Calculated properties

PET-OMAD-S (machine-learned potential) gives the W-Nb-Al compound W2NbAl (P4_2/mmc) (remark: without LO-TO splitting) a highest phonon wavenumber at q = 0 (without LO–TO splitting) of 332 1/cm.

r²SCAN predicts that Sn2CSi5 (P-42m) (remark: without LO-TO splitting) has a highest phonon wavenumber at q = 0 (without LO–TO splitting) of 540 1/cm.

HSE06+D3 predicts that SbAlSe3 (R3m) (remark: without LO-TO splitting) has a highest phonon wavenumber at q = 0 (without LO–TO splitting) of 337 1/cm.

PET-MAD-S 1.6 (machine-learned potential) predicts that MgAgAs (P4/nmm) (on the lattice of MgAgSb) (remark: without LO-TO splitting) has a highest phonon wavenumber at q = 0 (without LO–TO splitting) of 206 1/cm.

rVV10 predicts that ordered In0.5Ga0.5Se (P3m1) (at 0.5 GPa) (remark: without LO-TO splitting) has a highest phonon wavenumber at q = 0 (without LO–TO splitting) of 252 1/cm.

rVV10 gives Sc2Mg2S2Se3 (P-3m1) (on the lattice of Mg2Ga2S2Se3) (remark: without LO-TO splitting) a highest phonon wavenumber at q = 0 (without LO–TO splitting) of 472 1/cm.

HISS gives NaIn3P2Te2 (P-4m2) (-3% biaxial strain in the (001) plane, other dimensions held) (remark: without LO-TO splitting) a highest phonon wavenumber at q = 0 (without LO–TO splitting) of 352 1/cm.

MACE-MPA-0 (machine-learned potential) predicts that TlNa2PSe4 (I-42m) (remark: without LO-TO splitting) has a highest phonon wavenumber at q = 0 (without LO–TO splitting) of 381 1/cm.

GGA-PBEsol gives BaZnOTe (P63mc) (remark: without LO-TO splitting) a highest phonon wavenumber at q = 0 (without LO–TO splitting) of 560 1/cm.

EAM (force field) gives the Pt-Ag-Au compound Pt2AgAu5 (I4/mmm) (-3% uniaxial strain along [110]) (remark: without LO-TO splitting) a highest phonon wavenumber at q = 0 (without LO–TO splitting) of 168 1/cm.

GFN1-xTB (tight binding) gives hexagonal BN (remark: without LO-TO splitting) a highest phonon wavenumber at q = 0 (without LO–TO splitting) of 1254 1/cm. Experiment gives it a highest zone-centre phonon of 1366 cm⁻¹ (hexagonal, AA' stacking, Raman spectroscopy).

GGA-PBEsol gives Y2Cu3Zn (R-3m) (remark: without LO-TO splitting) a highest phonon wavenumber at q = 0 (without LO–TO splitting) of 208 1/cm.

r²SCAN predicts that the strontium aluminum sulfide SrAl4S7 (C2/c) (remark: without LO-TO splitting) has a highest phonon wavenumber at q = 0 (without LO–TO splitting) of 527 1/cm.

GGA-PBEsol predicts that A15 SnV3 (remark: without LO-TO splitting) has a highest phonon wavenumber at q = 0 (without LO–TO splitting) of 264 1/cm.

r²SCAN predicts that CsH2I (Pmmn) (remark: without LO-TO splitting) has a highest phonon wavenumber at q = 0 (without LO–TO splitting) of 4347 1/cm.

GGA-PBEsol predicts that half-Heusler HfIrBi (F-43m) (remark: without LO-TO splitting) has a highest phonon wavenumber at q = 0 (without LO–TO splitting) of 158 1/cm.

r²SCAN gives CsLiZnF6 (P312) (+4.5% shear strain between [11-20] and [1-100]) (remark: without LO-TO splitting) a highest phonon wavenumber at q = 0 (without LO–TO splitting) of 502 1/cm.

HSEsol predicts that the Zr-Mo-Zn compound ZrMoZn4 (F-43m) (remark: without LO-TO splitting) has a highest phonon wavenumber at q = 0 (without LO–TO splitting) of 330 1/cm.

PET-OMAD-S (machine-learned potential) gives low cristobalite (SiO2) (remark: without LO-TO splitting) a highest phonon wavenumber at q = 0 (without LO–TO splitting) of 1166 1/cm. Experimentally, it has a highest zone-centre phonon of 1196 cm⁻¹ (powder, infrared spectroscopy).

GGA-PBEsol predicts that ZrTiO4 (C2) (-3% biaxial strain in the (001) plane) (remark: without LO-TO splitting) has a highest phonon wavenumber at q = 0 (without LO–TO splitting) of 702 1/cm. In experiments on unstrained ZrTiO4 (alloy, Pbcn), the highest zone-centre phonon is 799 cm⁻¹ (Raman spectroscopy).

GGA-PBEsol gives Lu2C3N6 (R32) (+1.5% biaxial strain in the (10-10) plane) (remark: without LO-TO splitting) a highest phonon wavenumber at q = 0 (without LO–TO splitting) of 2053 1/cm. Experiment gives unstrained Lu2C3N6 (R-3c) a highest zone-centre phonon of 2080 cm⁻¹ (infrared).

HSE predicts that the Ir-Co-Zn-Ga compound IrCoZnGa (F-43m) (remark: without LO-TO splitting) has a highest phonon wavenumber at q = 0 (without LO–TO splitting) of 231 1/cm.

GGA-PBEsol predicts that ordered InP0.2Sb0.8 (R3m) (remark: without LO-TO splitting) has a highest phonon wavenumber at q = 0 (without LO–TO splitting) of 290 1/cm.

GGA-PBEsol gives InAl3As4 (P3m1) (remark: without LO-TO splitting) a highest phonon wavenumber at q = 0 (without LO–TO splitting) of 369 1/cm.